formula; symmetry; method; electronic band gap at the r2SCAN+SOC level [eV]; measured
Sr2InTaO6; Fm-3m; r²SCAN+SOC; 4.79; Sr2InTaO6 (P21/c): band gap 3.84 eV (powder, diffuse reflectance)
RbBa4P3O; I4/mcm; r²SCAN+SOC; 1.37; -
RbScIn2Br6; R-3; r²SCAN+SOC; 2.86; -
tellurium(VI) oxide; Pna21; r²SCAN+SOC; 1.66; TeO3 (VF3-type rhombohedral (phase I, beta-TeO3), R-3c): band gap 3.25 eV (powder)